First-principles data

B₄HgNbTi₂ (space group P-6m2) (spin-orbit: if heavy) was studied in the Boltzmann equation for a metal (r²SCAN, scaled by Ziman's formula, with PBEsol's spin-orbit correction), where its ρph(77 K) from Ziman's formula (r2SCAN, with any SOC correction) equals 1.99 μΩ·cm. Experimentally, Gd3Ga5O12 (Ia-3d) has a band gap of 5.7 eV (garnet, 298 K) and a band gap of 5.66 eV (single crystal, spectroscopic ellipsometry and transmittance). Within HSE06, Gd₃Ga₅O₁₂ garnet is found to have a computed smallest direct band-gap energy Eg,dir of 5.17 eV and a computed band gap with SOC of 5.14 eV. Within r²SCAN, Ra₂Sb₄Si (space group I-42d) is found to have a heat of formation of -0.64 eV per atom. The (100) surface of ZnGaGeN3 (space group P21) was studied in r²SCAN, where its specific surface energy equals 1.74 J m-2. ErLiPdSn (space group F-43m) was studied in a learned potential, at 300 K with vibrations, on a structure that the potential relaxed and DFT didn't, where its volume at room temperature from a machine-learned potential including vibrational effects equals 18.45 Å³ per atom. Dy₂Ni₂Sn (space group P4/mbm) was studied in r²SCAN, where its electron-phonon resistivity at 300 K equals 27.6 μΩ·cm. Within r²SCAN+rVV10, MgSnTe₂ (space group P4/mmm) is found to have a net spin moment of 0.00 μB per atom. Cd₄Ge₂Mg₂Se₅Te₃ (space group P3m1) was studied in r²SCAN, where its net spin moment equals 0.00 μB per atom.